According to PBEsol, Zn2GeO4 in Cmmm (on the lattice of Zn2SnO4) (remark: doubtful: two programs disagree under PBEsol; without LO-TO splitting) has a highest zone-center phonon of 615 cm⁻¹. When unstrained Zn2GeO4 (R-3) is measured, the highest zone-centre phonon is 802 cm⁻¹ (micro-Raman).

According to SevenNet-l3i5 (machine-learned potential), InNbO₄ in No. 12 has a volume of 15 Å³ per atom. In experiments on InNbO4 (P2/c), the volume is 11.96 Å³/atom (diffraction).

At the HSE06 level, Sc₆Ga₂N in No. 225 shows a density of states within about 0.2 eV of the Fermi level of 0.773 states/eV per atom.

According to AM05, η-Mn₃N₂ (+3% biaxial strain parallel to (001)) has a magnetic moment of 0.0 μB per atom.

According to r²SCAN+rVV10, RbK₃S₂ in No. 115 has a calculated smallest direct gap of 2.517 eV.

At the r²SCAN level, YScIn₂N₄ in No. 12 (+1.2% biaxial strain parallel to (001)) (remark: without LO-TO splitting) shows a highest zone-center phonon of 594 cm⁻¹.

At the r²SCAN level, ZrPdAg in No. 107 shows a formation energy of -0.5 eV per atom.

At the LDA level, SrCuZnGa in No. 160 (remark: doubtful: it includes the strain energy of another functional's geometry) shows a formation energy of -0.2 eV per atom.

At the HSEsol level, Sr6STeSe4 in C2/m (on the lattice of Ba6STeSe4) shows a calculated band gap of 2.9 eV.

At the TM level, Sc2AsSe in R-3m shows a volume of 20 Å³ per atom.

At the MACE-MPA-0 (machine-learned potential) level, LiInS₂ in No. 166 shows a lowest optical phonon at the zone centre (negative if imaginary) of 138.3 cm⁻¹.

At the LDA level, SrZnBiH in No. 156 shows a volume of 21 Å³ per atom.

At the PBEsol level, Ba₂SrIn₂O₆ in No. 12 (remark: without LO-TO splitting) shows a highest zone-center phonon of 653 cm⁻¹.

At the r²SCAN level, Ta₃Nb₅Au₂ in No. 38 (4 GPa) shows a longest distance from Nb to its first shell of neighbours of 3.443 Å and a change in volume of -2.064 %.

At the PBEsol level, VAg3 in Pm-3m shows a magnetic moment of 0.9 μB per atom.

At the LDA level, TiAg₂In in No. 10 (remark: doubtful: it includes the strain energy of another functional's geometry) shows a formation energy of 0.0 eV per atom.